Simulation summary

Q: What does WC give for a neutral Si vacancy (site 4 of 4) in SnSi4C5 (R3m, no. 160) (40-atom host supercell, chemical potentials taken from the elemental phases) (remark: doubtful: it includes the strain energy of another functional's geometry)?
A: The energy of formation is 6.96 eV.

Q: What does DFT (r2SCAN) give for the (010) surface of Ga2InP2As (Imm2) (18.0 Å film)?
A: The electron affinity (EA) is 4.35 eV.

Q: What does DFT (PBE) give for the (11-20) face of MgZrN2 (R-3m, no. 166) (6.4 Å thick)?
A: The valence band maximum below the vacuum level is 3.99 eV.

Q: What does DFT (PBE) give for the (010) face of W3Mo (Immm, no. 71) (6.7 Å thick)?
A: The work function Φ is 4.54 eV.

Task: estimate the rev-vdW-DF2 result for Sb2SeTe2 (Cm, no. 8).
Answer: average spacing between neighboring layers 9.933 Å

Q: What does PET-OMat-S (machine-learned potential) give for the (001) face of CoNi2Si6 (Immm, no. 71) (5.7 Å thick)?
A: The specific surface energy is 1.40 J/m².

Task: estimate the DFT (LDA) result for a 2D sheet of PbI2 (Cmce, no. 64) (thickness 1 layer).
Answer: electron affinity (EA) 4.16 eV

Task: estimate the rSCAN result for the (001) face of alpha-Ge (d_slab = 21.3 Å, hydrogen termination).
Answer: electron affinity (EA) 3.76 eV

Q: What does DFT (PBEsol) give for the (11-20) face of RbSmS2 (R-3m, no. 166) (6.2 Å thick)?
A: The total magnetic moment per atom is 1.25 μB/atom.

As measured, undoped Si3N4 (P31c) has an optical gap of 5.6 eV (powder, diffuse reflectance edge).
Task: estimate the DFT (PBEsol) result for a neutral N vacancy (site 2 of 4) in alpha-Si3N4 (28 atoms/cell).
Answer: computed largest spacing between adjacent energy levels near the Fermi level 2.407 eV and computed energy gap between occupied and unoccupied states 0.000 eV

Task: estimate the DFT (PBE) result for YScIn2O6 (R3, no. 146).
Answer: cell volume per atom 13.3 Å^3/atom

Q: What does DFT (PBE) give for CaZrO3 (P3m1) (remark: without LO-TO splitting)?
A: The highest Γ-point phonon frequency is 612 cm-1.